DFT results

cubic CaTiO₃ (Pm3̄m, cubic), on the lattice of CaZrO3 by HSE06 => calculated lowest direct band-gap energy E_dir 3.393 eV; vs experimental value: unstrained CaTiO3 (orthorhombic perovskite, Pnma): smallest direct gap 3.5 eV (Gamma-Gamma, approximate)
Ti3InN4 (Pm-3m) by GGA-PBE => D(E) averaged from about 0.2 eV below to about 0.2 eV above E_F 0.465 states/eV per atom
spinel Sc₂MnSe₄, -3% uniaxial strain along [001] by GGA-PBEsol => maximum site-projected spin moment 4.043 μB, E_strain 2.379 meV atom⁻¹, σ (uniaxial, tension positive) -1.007 GPa; vs experimental value: unstrained Sc2MnSe4 (Fd-3m): ordered moment 3.57 μB (for Mn, 1.25 K, neutron powder diffraction)
orthorhombic CdTiH₃F₃ (Pmmm, orthorhombic), +2.4% uniaxial strain along [010], other dimensions held by GGA-PBEsol => average nearest-neighbor distance ⟨d_NN⟩ 1.855 angstrom, shortest Cd–neighbor distance in the first coordination shell 1.820 angstrom, distance from cadmium to the furthest atom in its first coordination sphere 1.956 angstrom